PBE0 predicts that K<sub>2</sub>Ba<sub>2</sub>BiSb (space group P-4m2, No. 115) (remark: without LO-TO splitting) has a top zone-centre optical mode of 128 cm⁻¹.
vdW-DF3-opt1 gives RhNiAs (space group F-43m, No. 216) a cell volume per atom of 14.5 A^3/atom. In the lab, RhNiAs (P4/nmm) shows a volume of 13.05 Å³/atom (diffraction).
HSE06 predicts that Si<sub>4</sub>C<sub>3</sub>Ge (space group P-43m, No. 215) (at 3 GPa) has a calculated band gap of 0.00 eV.
r2SCAN predicts that D019 WCo3 (space group P63/mmc) (-1.5% biaxial strain in the (10-10) plane) has a total magnetic moment per atom of 0.34 Bohr magnetons per atom.